Computed values

Crystal & Symmetry & System & Theory & B$_0$ [GPa] & experimental value \\
\hline
AgInO & P4/mmm & - & MACE-MPA-0 (machine-learned potential) & 83 & - \\
GeO$_6$TiZn$_2$ & R3 & - & MACE-MPA-0 (machine-learned potential) & 179 & - \\
C$_2$Ta$_3$W & P$\bar{3}$m1 & P-3m1 order with 25% unlike pairs & PET-MAD-S 1.6 (machine-learned potential) & 265 & - \\
Na3RbF4 & Pm-3m & - & PBE+D3 & 35 & - \\
CGaMg$_3$ & Pm$\bar{3}$m & - & RPBE & 60 & - \\
CsOSeTi & Pmm2 & - & SevenNet-0 (machine-learned potential) & 36 & - \\
AlGaInS$_6$Sc & Cm & - & SevenNet-0 (machine-learned potential) & 58 & - \\
F$_2$S$_2$YbZr & P4mm & - & SevenNet-0 (machine-learned potential) & 109 & - \\
rock-salt ScN & Fm-3m & - & LDA & 221 & bulk modulus 221 GPa (powder, synchrotron XRD in a diamond anvil cell to 53.9 GPa) \\
Ruddlesden-Popper Sr2SnO4 & I4/mmm & at 4 GPa & PET-OMat-S (machine-learned potential) & 130 & Sr2SnO4 (I4/mmm) at ambient pressure: bulk modulus 122 GPa (powder, synchrotron XRD in a diamond anvil cell) \\
As$_2$CdO$_6$ & P$\bar{3}$1m & - & GGA-PBE & 129 & - \\
Mo$_3$N$_6$TaW$_2$ & P3m1 & - & PET-OMAD-S (machine-learned potential) & 254 & - \\